DFT results

According to GGA-PBE, Sr2TiMnO6 (P4/mmm) (P4/mmm order with 33% unlike pairs) has a highest spin moment of any atom of 2.505 μB. According to LAK, Rb2NiO2 (I4/mmm) has a highest spin moment of any atom of 1.357 μB. At the HSEsol level, FeTiSr2O6 (P4/mmm) shows a highest spin moment of any atom of 3.388 μB. According to LDA, L12 Ni3Cu has a highest spin moment of any atom of 0.464 μB. At the LDA (VWN) level, a 2D sheet of vanadium disulfide (VS2) (lattice parameters set to WS2 values) shows a highest spin moment of any atom of 0.547 μB. According to LDA, MnCaO2 (C2/m) has a highest spin moment of any atom of 4.322 μB. According to GGA-PBE, Y2GdO4Cl (P4/mmm) (at 3 gigapascals) has a highest spin moment of any atom of 6.765 μB. At the PBE+U level, GdNb2Fe10 (Immm) shows a highest spin moment of any atom of 7.040 μB. According to r²SCAN, ZnFeF5 (P-1) has a highest spin moment of any atom of 4.280 μB. According to GGA-PBE, CrVO4-type PVO4 (Cmcm) (-1.2% uniaxial strain along [100]) (remark: not the ground state) has a highest spin moment of any atom of 1.505 μB, a ΔE vs. the undeformed cell of 1.078 meV per atom and a uniaxial stress (+ tensile, − compressive) of -2.597 GPa. Measurements on PVO4 (Cmcm) find an ordered moment of 0.8 μB (for V, at 2 K, by neutron diffraction, on a powder). At the PBE+U level, TiFe2CdO6 (R3) shows a highest spin moment of any atom of 4.250 μB. At the r2SCAN+rVV10 level, HfTi2VO8 (P2/m) shows a highest spin moment of any atom of 1.007 μB.